Computed values

Within r2SCAN, SnAl4Pt (#123) (at the lattice parameters of PtAl4Ge) is found to have an average nearest-neighbor distance ⟨d_NN⟩ of 2.533 Å and an average nearest-neighbor distance at the 8-coordinate Sn site of 2.680 Å. AgNi3N (#221) ((001) biaxial strain, ε = -1.5%) was studied in r2SCAN, where its lowest zone-center optical phonon frequency (negative if imaginary) equals 148.3 cm^-1. In experiments on InNb3 (Pm-3n), the volume is 18.64 Å³/atom (diffraction). A15 InNb3 was studied in AM05, where its volume equals 18.1 Å3/atom. In2Rh (#225) was studied in HSE06, where its elastic modulus C44 equals 31.56 GPa, its Poisson's ratio (Hill) equals 0.362, its v_L (polycrystal) equals 4.110 km/s, its shear sound speed (polycrystalline) equals 1.909 km/s and its Θ_D (elastic) equals 232.0 K. CsNO3 (Pmmn) (+2% biaxial strain in the (100) plane) was studied in HSE06+BSE, where its E_b^exc of the direct-exciton ground state equals 4.152 eV. GaCd2NaSe3S (#8) was studied in HSE06, where its computed band gap equals 2.17 eV. Within WC, SnPdSe2 (#166) is found to have a volume of 21.6 Å3/atom. Within r2SCAN, AlMg3N3 (#123) is found to have a volume of 11.8 Å3/atom. Zr6CN5 (#123) was studied in PBEsol, where its volume equals 12.0 Å3/atom. Within r2SCAN, Al3CuRh2 (#156) is found to have a resistivity ρ at 300 K of 21.0 μΩ·cm. AuTi7 (#123) was studied in HSE12s, where its computed band gap equals 0.00 eV. Within PBEsol, KHCl2 (#166) is found to have an ε(0) of 6.8. Within LDA, tantalum digermanide (TaGe2) (#70) is found to have a density of electronic states g(E) within roughly 0.2 eV on either side of the Fermi level of 0.339 states/eV per atom. Within PBEsol, PbAg2MgS4 (#111) is found to have a lowest zone-center optical phonon frequency (negative if imaginary) of 21.10 cm^-1 and a lattice thermal conductivity perpendicular to the c axis at 300 K of 1.419 W/(m·K). CdPd2Zr (#225) (at the lattice parameters of ZrPd2In) was studied in r2SCAN, where its average nearest-neighbor distance ⟨d_NN⟩ equals 2.852 Å and its average nearest-neighbor distance at the 8-coordinate Cd site equals 2.852 Å. ZrGeO4 (I41/amd) (+0.5% biaxial strain in the (001) plane) was studied in rigid-ion Morse (force field), where its strain energy per atom equals 0.911 meV/atom and its mean in-plane stress σ_∥ (positive = tensile) equals 2.457 GPa. AlCoIrHf (#216) was studied in HSE06, where its computed band gap equals 0.00 eV. Experimentally, LaFeO3 (orthorhombic perovskite, Pnma) has a saturation moment per atom of 0.0088 μB (single crystal, in a saturating field, weak ferromagnetic moment of canted antiferromagnet). Within PBEsol+SOC, lanthanum ferrite (LaFeO3) (#74) is found to have a net spin moment of 0.58 μB per atom. Within PBEsol, SnAg2MgSSe3 (#8) (remark: without LO-TO splitting) is found to have a maximum zone-center phonon frequency (no LO-TO splitting) of 315 cm^-1. Al2Ga3N4Sb (#160) was studied in OFR2 (remark: doubtful), where its density of electronic states g(E) within roughly 0.2 eV on either side of the Fermi level equals 0.135 states/eV per atom. Na2CdZnP2 (P-6m2) was studied in PBEsol, where its formation enthalpy equals -0.30 eV atom⁻¹. CuSrBr4 (#140) was studied in HSE06, where its net spin moment equals 0.17 μB per atom. As measured, RhNb3 (Pm-3n) has a = 5.132 Å. RhNb3 (#223) was studied in r2SCAN, where its cell parameter a equals 5.148 Å, its volumetric mass density equals 9.291 g/cm3 and its average nearest-neighbor distance ⟨d_NN⟩ equals 2.650 Å. Li4Se3S (P3m1) (+5.4% shear strain between [0001] and [11-20]) was studied in HSE06, where its average nearest-neighbor distance ⟨d_NN⟩ equals 2.469 Å, its minimum first-shell coordination distance d_min of Li equals 2.480 Å and its maximum first-shell bond length around lithium equals 2.979 Å.